Nb$_3$Ge$_2$ (P4/mbm); r2SCAN; formation enthalpy -0.49 eV/atom
RbCaF$_3$ (rubidium calcium trifluoride) (Pm-3m); r2SCAN; V/N 17.6 Å³/atom [measured: volume = 17.56 Å³/atom (diffraction)]
CoFeO$_5$P (C2/c); r2SCAN+U; net magnetic moment μ 0.00 Bohr magnetons per atom
CsCrBr$_3$ (caesium chromium tribromide) (P6$_3$/mmc); PBE; net magnetic moment μ 0.00 Bohr magnetons per atom
AuNa$_3$O$_2$ (P4$_2$/mnm); r2SCAN; electronic contribution to the dielectric constant from r2SCAN 3.16
InPtGd (Pnma); r2SCAN; V/N 22.2 Å³/atom
AlMo$_3$Zr$_2$ (P6$_3$/mmc); r2SCAN; V/N 17.9 Å³/atom
Na$_4$SiO$_5$ (Cm); a learned potential, on a structure that the potential relaxed and DFT didn't; equilibrium volume V$_0$ from ML force field relaxation only (no DFT relaxation) 14.00 Å³/atom; E$_f$ (MLIP energy and geometry, not DFT-relaxed) -2.001 eV/atom; MLP-predicted formation energy with respect to competing phases for a structure relaxed by the MLP only, without DFT 146 meV atom⁻¹
EuClF (europium(II) chloride fluoride) (P4/nmm); r2SCAN; bulk elastic modulus 56 GPa
AlBe$_4$PS$_4$ (P2$_1$); PBE; formation enthalpy -0.93 eV/atom
ZrCl3 (R-3c); r2SCAN+rVV10; calculated E$_{gap}$ 0.00 eV
RbTiF5 (P4/mmm); r2SCAN+U; D$_{calc}$ 3.04 g/cm^3; formation energy with respect to competing phases 21 meV atom⁻¹
C$_{42}$Bi$_2$O$_3$ (P3); r2SCAN+rVV10; net magnetic moment μ 0.00 Bohr magnetons per atom
Be$_8$Ni$_9$Tm$_2$ (R-3m); PBE; D$_{calc}$ 7.32 g/cm^3; total DOS at the Fermi energy 0.42 per eV per atom
CsFeO2 (I-42d); r2SCAN; V/N 18.4 Å³/atom
Zr$_3$N$_3$SBr (Cmcm); r2SCAN; V/N 17.6 Å³/atom